| Compound | Symmetry | System | Functional | Remark | Result | experiment |
|---|---|---|---|---|---|---|
| HfTaNbC3 | P3m1 | neutral hydrogen in an interstitial position (H_i), 24-atom supercell | LAK | - | density of states within about 0.4 eV of the Fermi energy 0.238 states/eV per atom | - |
| (0001) β-Ge3N4 surface | P6_3/m | film thickness 7.8 Å | DFT (PBE) | - | electron affinity 5.3 eV | - |
| Fe2B | I4/mcm | - | DFT (PBE) | - | density of states within about 0.4 eV of the Fermi energy 0.836 states/eV per atom; spin polarisation near the Fermi level -8.02 %; maximum atom-resolved spin moment 1.753 μB | ordered moment = 1.9 μB (tetragonal CuAl2-type, for Fe) |
| In2Ga3AlAsP5 | Cm | - | rSCAN | - | harmonic average of the effective mass of holes over crystal directions 0.274 m0 | - |
| (110) CsYHgSe3 surface | Cmcm | film thickness 8.1 Å | rev-vdW-DF2 | doubtful: it includes the strain energy of another functional's geometry | specific surface energy 0.5 J m⁻² | - |
| TiSi | Cmmm | neutral vacancy on the titanium sublattice (V_Ti), 32-atom supercell | r2SCAN meta-GGA | - | density of states within about 0.4 eV of the Fermi energy 0.579 states/eV per atom | - |
| Sn2Ge2HfSi3O16 | Pmm2 | - | SevenNet-l3i5 (machine-learned potential) | - | cell volume per atom 10 Å3/atom | - |
| Nb3VN4 | P-6m2 | nitrogen-site carbon (C_N) (next to 6 Nb), 6.25% C doping | r2SCAN meta-GGA | - | a 2.937 Å; lattice parameter c 10.91 Å; ⟨d_NN⟩ (dopant site, 6-fold coordination) 2.187 Å; volume change per atom 0.247 % | - |